{"compound": "AuBaTe3Y", "space_group": "No. 63", "method": "r²SCAN+rVV10", "D_calc [g/cm3]": 7.06, "energy above the lowest-energy combination of other phases [meV atom⁻¹]": -9, "cohesive energy [eV per atom]": 4.44}
{"compound": "Ge2NaO5Rb", "space_group": "No. 14", "method": "HSE06", "calculated E_g^dir [eV]": 4.82, "calculated fundamental gap including spin–orbit effects [eV]": 4.82, "D_calc [g/cm3]": 3.84, "energy above the lowest-energy combination of other phases [meV atom⁻¹]": 2}
{"compound": "Gd2MgO2Se2", "space_group": "R-3m", "method": "r2SCAN", "E_form [eV per atom]": -2.8}
{"compound": "CuNiZn2(111) slab", "space_group": "No. 225", "system": "no spin", "method": "r2SCAN", "surface formation energy [J/m²]": 1.6}
{"compound": "Al2BaO6Th", "space_group": "No. 2", "method": "r2SCAN", "calculated VBM–CBM gap [eV]": 4.7}
{"compound": "AuBeCu2Zn", "space_group": "No. 107", "method": "r2SCAN", "D_calc [g/cm3]": 10.68, "electronic DOS g(E_F) [per eV per atom]": 0.253}
{"compound": "Ba5Nb3O13", "space_group": "No. 176", "method": "r2SCAN", "E_form [eV per atom]": -3.0}
{"compound": "Bi8Rh5(111) slab", "space_group": "No. 2", "method": "r²SCAN+rVV10", "surface formation energy [J/m²]": 0.8}
{"compound": "Ge2PrRh(111) slab", "space_group": "No. 63", "method": "r2SCAN", "r2SCAN E_ads(CH4, molecular) [eV]": -0.21}
{"compound": "Cs2S(110) slab", "space_group": "No. 140", "method": "r²SCAN+rVV10", "surface formation energy [J/m²]": 0.2}
{"compound": "GeIn2Te6", "space_group": "No. 15", "method": "r²SCANh", "E_form [eV per atom]": -0.2}
{"compound": "AgGa2NaO4(010) slab", "space_group": "No. 7", "system": "slab: large", "method": "the study of adsorption in HSE06 (starting from r²SCAN's structures)", "adsorption energy E_ads of H2O calculated with the HSE06 hybrid functional [eV]": -0.84}
{"compound": "perovskite-type O3RbTa", "method": "HSE06", "calculated E_g^dir [eV]": 3.93, "calculated fundamental gap including spin–orbit effects [eV]": 3.32}
{"compound": "FMg16N23Sb8(041) slab", "space_group": "No. 1", "method": "r2SCAN", "surface formation energy [J/m²]": 1.4}
{"compound": "ScHfTaO6", "space_group": "Pbcn", "system": "(010) surface, against: SiC", "method": "HSE06, as a correction to r²SCAN", "remark": "from the mean of two faces 0.5 eV apart; about 0.9 eV more on a face of like energy", "E_vac − E_VBM (HSE06) [eV]": 8.02, "HSE06 electron affinity [eV]": 2.32}
{"compound": "CuNbO3", "space_group": "No. 161", "method": "r2SCAN", "magnetic moment per atom [μB/atom]": 0.0}
{"compound": "O6PbTi2", "space_group": "No. 162", "method": "HSEsol", "magnetic moment per atom [μB/atom]": 0.0}
{"compound": "NaGaO2", "space_group": "Pna21", "method": "r2SCAN", "atomic volume [Å3/atom]": 13, "experiment": "volume = 13.12 Å³/atom (diffraction)"}
{"compound": "BaPb2S3(011) slab", "space_group": "No. 71", "method": "r²SCAN+rVV10", "surface formation energy [J/m²]": 0.5}
{"compound": "O5SV(010) slab", "space_group": "No. 9", "method": "r²SCAN+U+rVV10", "ionization energy [eV]": 7.3}
{"compound": "BCo6P3Pt18", "space_group": "No. 123", "method": "r2SCAN", "atomic volume [Å3/atom]": 14}
{"compound": "AlBi4In6S18Tl", "space_group": "No. 6", "method": "HSE06+D3", "E_form [eV per atom]": -0.6}
{"compound": "Mg4TeSe2S", "space_group": "Pmm2", "method": "the study of doping limits (r²SCAN+rVV10, against HSE06's band edges)", "p-type pinning energy relative to the VBM [eV]": -0.27, "E_C − E_F at the n-type doping limit [eV]": -0.41, "larger of the n-type and p-type doping limits [eV]": -0.27}
{"compound": "Pd9Sc2Ta", "space_group": "No. 123", "method": "r2SCAN", "D_calc [g/cm3]": 10.97, "energy above the lowest-energy combination of other phases [meV atom⁻¹]": -10, "cohesive energy [eV per atom]": 5.18, "electronic DOS g(E_F) [per eV per atom]": 0.15}